Calculated properties

[DFT-PBEsol] La2Pt3ZnSn4 (P-4m2): average volume per atom = 22.2 Å3/atom
[PET-OMat-S (machine-learned potential)] Fe4As4SbP3 (Cm): average volume per atom = 14.9 Å3/atom
[DFT-PBEsol] MgRuIrSn (F-43m): average volume per atom = 15.4 Å3/atom
[DFT (r2SCAN)] BaWN3 (C2/m): average volume per atom = 16.9 Å3/atom
[DFT-PBEsol] PtPd4Au4 (I4/mmm): average volume per atom = 15.6 Å3/atom
[DFT (LDA)] Fe5Si3 (Cmmm): average volume per atom = 10.1 Å3/atom [measured: Fe5Si3 (P63/mcm): volume 11.58 Å³/atom (diffraction)]
[SevenNet-l3i5+D3(BJ) (machine-learned potential)] ZnSiO3 (Pnc2): average volume per atom = 8.8 Å3/atom [measured: ZnSiO3 (C2/c): volume 11.05 Å³/atom (diffraction)]
[DFT (r2SCAN)] Mn3P (Cmcm) (remark: not the ground state): average volume per atom = 13.0 Å3/atom [measured: Mn3P (I-4): volume 12.13 Å³/atom (diffraction)]
[DFT (r2SCAN)] HfZr2Fe9 (R-3m): average volume per atom = 14.2 Å3/atom
[rev-vdW-DF2] Zr2TiS4Se2 (Cm): average volume per atom = 22.2 Å3/atom
[r2SCAN+D3(BJ)] SiSTe (P21/c): average volume per atom = 29.1 Å3/atom
[PET-OMat-S (machine-learned potential)] TiMn2Cd (P4/mmm): average volume per atom = 15.3 Å3/atom
[DFT (r2SCAN)] MgGaAlSeS2Te (P1): average volume per atom = 25.5 Å3/atom
[DFT (r2SCAN)] Ta3TiCu6Ga2 (Cm): average volume per atom = 14.3 Å3/atom
[DFT-PBEsol] CoPt4 (R-3m): average volume per atom = 14.3 Å3/atom
[DFT (r2SCAN)] Sc2IrPt (P4/mmm): average volume per atom = 17.1 Å3/atom
[DFT (r2SCAN)] CsRb3Mg4P4 (I4mm): average volume per atom = 27.4 Å3/atom
[DFT-PBEsol] ZrCuAl (P-6m2): average volume per atom = 16.5 Å3/atom
[PET-OMat-S+D3(BJ) (machine-learned potential)] Hf3SnS8 (P2/m): average volume per atom = 21.9 Å3/atom
[MACE-MPA-0 (machine-learned potential)] FePd4Co3Pt (Cm): average volume per atom = 13.9 Å3/atom
[MACE-MPA-0 (machine-learned potential)] Ru2Ni3Cu2 (R-3m): average volume per atom = 12.3 Å3/atom
[DFT-PBEsol] SnSi7C2 (Cm): average volume per atom = 17.2 Å3/atom
[DFT (r2SCAN)] Fe2As2SbP (C2/m): average volume per atom = 15.5 Å3/atom
[GFN1-xTB (tight binding)] GaAl3P2As2 (Amm2): average volume per atom = 21.8 Å3/atom
[DFT-PBEsol] Sr4Ni4SbAs3N2 (P1): average volume per atom = 19.0 Å3/atom
[hybrid DFT (HSE06)] Rb5AgAs2 (R-3m): average volume per atom = 37.0 Å3/atom
[r2SCAN+rVV10] CaMoO4 (I41/amd): average volume per atom = 14.7 Å3/atom [measured: CaMoO4 (I41/a): volume 12.99 Å³/atom (298 K, diffraction)]
[hybrid DFT (HSE06)] Tl4CdHgSe4 (P2/m): average volume per atom = 33.3 Å3/atom
[DFT (r2SCAN)] Pt3Ag5 (P4/mmm): average volume per atom = 16.4 Å3/atom
[r2SCAN+D3(BJ)] In2Sb4S8ClF (Cm): average volume per atom = 23.8 Å3/atom
[r2SCAN+D3(BJ)] ScPoBr (Pmmn): average volume per atom = 31.7 Å3/atom
[EAM (force field)] Ti5Pd (P2/m): average volume per atom = 17.5 Å3/atom